{"formula": "Pd3Ni3GeSi5", "sg": "P4mm", "xc": "SOGGA", "density of states within about 0.4 eV of the Fermi level [states/eV per atom]": 0.311}
{"formula": "Bi2Se3", "sg": "P-1", "case": "neutral Bi vacancy (site 2 of 2), 30-atom cell", "xc": "HSE06", "theoretical gap between filled and empty levels [eV]": 0.000}
{"formula": "tetragonal ZrRu₂Si₂", "sg": "I4/mmm, No. 139", "xc": "AM05", "remark": "doubtful: it includes the strain energy of another functional's geometry", "energy of formation [eV/atom]": -0.82}
{"formula": "cubic TiVMoPt", "sg": "F4̄3m, No. 216", "case": "(110) surface plane, 6.5 Å thick film", "xc": "MS0", "remark": "doubtful: it includes the strain energy of another functional's geometry", "surface energy [J/m2]": 2.57}
{"formula": "Nb", "case": "substitutional Zn dopant, site fraction 1/32", "xc": "r2SCAN", "density of states within about 0.4 eV of the Fermi level [states/eV per atom]": 1.292}
{"formula": "wurtzite-derived MgGeN₂", "case": "In substituting for Ge, site fraction 1/8", "xc": "HSE06", "theoretical widest gap near the Fermi level [eV]": 2.912, "theoretical gap between filled and empty levels [eV]": 0.630, "net spin moment of the cell [μB]": 1, "largest spin moment on one atom [μB]": 0.439, "measured": "MgGeN2 (Pna21): band gap 4.28 eV (film, optical transmittance)"}
{"formula": "Heusler Co₂FeGe", "sg": "Fm3̄m, No. 225", "xc": "PBEsol", "lattice constant a [Å]": 5.647, "density [g/cm³]": 9.086, "mean distance to the nearest neighbour [Å]": 2.445, "mean distance from Ge to its 8 nearest neighbours [Å]": 2.445, "measured": "a = 5.743 Å"}
{"formula": "Ag2MnSnBr6", "sg": "R-3", "xc": "PBEsol+DMFT", "largest lasting moment of a d shell in the paramagnet [μB]": 4.839, "largest instantaneous moment of a d shell [μB]": 4.855}
{"formula": "chalcopyrite CuBSe2", "sg": "I-42d", "case": "Ir substituting for Cu, 1 in 8", "xc": "PBEsol", "substitution energy [eV]": 2.51}
{"formula": "cubic V₇Ni", "sg": "Im3̄m, No. 229", "case": "Co substituting for Ni, site fraction 1/4", "xc": "rev-vdW-DF2", "density of states within about 0.4 eV of the Fermi level [states/eV per atom]": 1.373}
{"formula": "cubic ScHfIrCo", "sg": "F4̄3m, No. 216", "case": "neutral Ir on the Hf site, supercell of 32 atoms", "xc": "r2SCAN", "density of states within about 0.4 eV of the Fermi level [states/eV per atom]": 0.407, "spin polarisation near the Fermi level [%]": 29.90, "net spin moment of the cell [μB]": 9.282, "largest spin moment on one atom [μB]": 1.590}
{"formula": "tetragonal TiNbMo₆", "sg": "P4/mmm, No. 123", "xc": "PBEsol", "volume [Å³/atom]": 15.5}
{"formula": "monoclinic Fe₃Co₂PtNi₆", "sg": "Pm, No. 6", "xc": "EAM (force field)", "remark": "doubtful: it relaxed to a cell whose proportions differ from the given one's by over 8%", "volume [Å³/atom]": 11.2}
{"formula": "monoclinic Mo₂Re₂S₅Te₃", "sg": "Pm, No. 6", "xc": "HSE06+D3(BJ)", "volume [Å³/atom]": 18.7}
{"formula": "rhombohedral Mg₄Ta₃TiN₈", "sg": "R3̄m, No. 166", "case": "neutral Ta vacancy, 32-atom cell, chemical potentials of the pure elements", "xc": "PET-MAD-S 1.6 (machine-learned potential)", "defect formation energy [eV]": 4.12}
{"formula": "orthorhombic InGaAl₃Sb₅", "sg": "Imm2, No. 44", "case": "(010) surface plane, 6.6 Å thick film", "xc": "HSE06", "theoretical smallest direct gap [eV]": 0.925}